At the optB88-vdW level, Pb2Sn2TeSSe2 (P4/mmm) (remark: doubtful: it includes the strain energy of another functional's geometry) shows an enthalpy of formation of -0.50 eV per atom. At the PET-OMat-S (machine-learned potential) level, Hf3NiSi4 (Pm) shows an enthalpy of formation of -0.55 eV per atom. At the DFT-PBEsol level, face-centered cubic rhodium (pressurized to 5 GPa) shows a volume of 13.3 Å³/atom. As measured, Rh (Fm-3m) at ambient pressure has a volume of 13.75 Å³/atom (diffraction). At the MACE-MPA-0 (machine-learned potential) level, HfZrTi2Se8 (Pm) shows a volume of 22.4 Å³/atom. According to DFT-r2SCAN, HZO (P-4m2) (+1.6% isotropic strain within the (001) plane) has a volume of 11.4 Å³/atom. At the WC level, WMoCu5Ir (Amm2) shows a N(E) within ~0.2 eV of EF of 0.638 states/eV per atom. At the RPBE level, B2 CoTi shows a bulk elastic modulus of 153 GPa. In the lab, CoTi (Pm-3m) shows a bulk modulus of 154 GPa. According to HSE06@PBE, MgSn5O6 (P4mm) has a computed band-gap energy of 0.95 eV.